First-principles data

rhombohedral In2Ga5P7 (space group R3m) / PET-OMAD-S (machine-learned potential) / volume: 21.6 Å³/atom
KAlSi (space group P63/mmc) / PBEsol / formation enthalpy: -0.02 eV atom⁻¹
trigonal Sn2GeSe3 (space group P3m1), +1.6% biaxial (11-20) strain at constant perpendicular cell length / MACE-MPA-0 (machine-learned potential) (remark: doubtful) / strain energy Es: 3.054 meV atom⁻¹ / mean in-plane stress σ∥ (positive = tensile): 0.945 GPa
trigonal PbPtWO6 (space group P312) / HSE06 / computed lowest direct bandgap: 3.389 eV
Pb2SeTe (space group P4/nmm), +2.4% biaxial strain in the (001) plane / LDA / computed lowest direct bandgap: 0.305 eV; vs measured: unstrained PbSe0.5Te0.5 (alloy, Fm-3m): band gap = 0.3 eV (300 K, optical gap)
orthorhombic Hf2ZrTiO8 (space group Cmm2), ε_biax = -2.4% in the (001) plane / HSEsol / volume: 11.4 Å³/atom
trigonal Pb2CdI6 (space group P-31m), at 1.5 gigapascals / r2SCAN+D3(BJ) / lowest zone-centre optic mode frequency (negative when imaginary): 14.60 1/cm
orthorhombic RuGa2 (space group Fddd) / r2SCAN / Voigt–Reuss–Hill shear modulus: 100.7 GPa / Young's modulus (Voigt–Reuss–Hill average): 254.7 GPa / Voigt-Reuss-Hill Poisson ratio ν_VRH: 0.265 / longitudinal acoustic velocity (polycrystalline average): 5.756 km s⁻¹ / transverse sound velocity vt of the polycrystalline aggregate: 3.255 km s⁻¹
monoclinic LuScCCl2 (space group P2/m) / LDA (remark: doubtful: it includes the strain energy of another functional's geometry) / formation enthalpy: -1.72 eV atom⁻¹
tetragonal AlYPd2 (space group P4/mmm), in the unit cell of MgYPd2 / r2SCAN+rVV10 / N(E) within ~0.2 eV of EF: 0.455 states/eV per atom / avg. Fermi velocity vF: 6.793 10⁵ m/s
tetragonal NiAuSn (space group I4/mmm), -1.5% uniaxial deformation along [100] / PBEsol / volume: 16.9 Å³/atom
orthorhombic Sr2Ga3Ge (space group Pmm2) / PET-OMat-S (machine-learned potential) / Voigt–Reuss–Hill shear modulus: 34.27 GPa / Young's modulus (Voigt–Reuss–Hill average): 80.88 GPa / Voigt-Reuss-Hill Poisson ratio ν_VRH: 0.180 / longitudinal acoustic velocity (polycrystalline average): 4.239 km s⁻¹ / transverse sound velocity vt of the polycrystalline aggregate: 2.648 km s⁻¹ / Debye temperature (elastic): 293.6 K
monoclinic NaAgAl2S2Te2 (space group C2) / r2SCAN / total (electronic + ionic) dielectric constant: 9.2
rhombohedral AgInTe2 (space group R-3m) / LDA (VWN) / computed band-gap energy: 0.00 eV; vs measured: AgInTe2 (chalcopyrite, I-42d): band gap = 0.96 eV
Y6InBiO2 (space group Fm-3m), +0.5% uniaxial strain along [110] / TASK / N(E) within ~0.2 eV of EF: 0.849 states/eV per atom
beta-PbO2 (space group P42/mnm) / LDA / volume: 13.6 Å³/atom; vs measured: volume = 13.88 Å³/atom (diffraction)
tetragonal GaAl4N2P3 (space group I-4m2), ε_biax = -0.8% in the (001) plane / PBEsol (remark: without LO-TO splitting) / highest optical phonon frequency at Γ: 586 1/cm
delafossite LuAgO2 (space group R-3m) / PBEsol / maximum phonon frequency at Γ (simulation cell): 619.3 1/cm
tetragonal IrPt (space group P4/nmm), in the unit cell of FePt / AM05 / N(E) within ~0.2 eV of EF: 1.035 states/eV per atom / avg. Fermi velocity vF: 4.833 10⁵ m/s
ZrTiCu4In2 (space group P4/mmm) / HSEsol (remark: without LO-TO splitting) / highest optical phonon frequency at Γ: 245 1/cm
cubic CoGaGe (space group F-43m) / HSE06 (remark: without LO-TO splitting) / highest optical phonon frequency at Γ: 232 1/cm
In2Al2N3Sb (space group Pm), +3% biaxial strain in the (100) plane / r2SCAN / lowest zone-centre optic mode frequency (negative when imaginary): 60.15 1/cm
orthorhombic LaPtC2 (space group Amm2) / PBEsol / computed band-gap energy: 0.00 eV
Ba2PbS3 (space group P-3m1) / PBEsol / lowest zone-centre optic mode frequency (negative when imaginary): 37.98 1/cm
GaAlSeS (space group P3m1), -1% biaxial strain in the (0001) plane / rev-vdW-DF2 / volume: 23.1 Å³/atom
triclinic Ba2LaRuO6 (space group P-1) / r2SCAN (remark: not the ground state) / a-axis length: 6.024 Å / unit-cell parameter b: 6.026 Å / c: 6.058 Å / mass density: 6.464 g/cm³ / average nearest-neighbor distance: 2.159 Å
monoclinic VPb2Br6 (space group C2/m) / r2SCAN+rVV10 / formation enthalpy: -1.31 eV atom⁻¹
rhombohedral Ga3Al2N2As3 (space group R3m) / r2SCAN / formation enthalpy: -0.28 eV atom⁻¹
monoclinic ScInS3 (space group P21/m), -0.75% uniaxial deformation along [010] / rVV10 / lowest zone-centre optic mode frequency (negative when imaginary): 29.19 1/cm
NaAlGeO4 (space group I-4) / GW (G0W0@HSE06) / computed band-gap energy: 7.70 eV
monoclinic Y2O3, ε = +2.25% along [100], all other strain components zero / PBEsol (remark: without LO-TO splitting) / highest optical phonon frequency at Γ: 588 1/cm; vs measured: unstrained Y2O3 (Ia-3): highest zone-centre phonon = 592 cm⁻¹ (powder, Raman)
monoclinic CsPdCl3 (space group C2/m) / v2-sregTM / mh* (harmonic average over directions): 3.367 m_e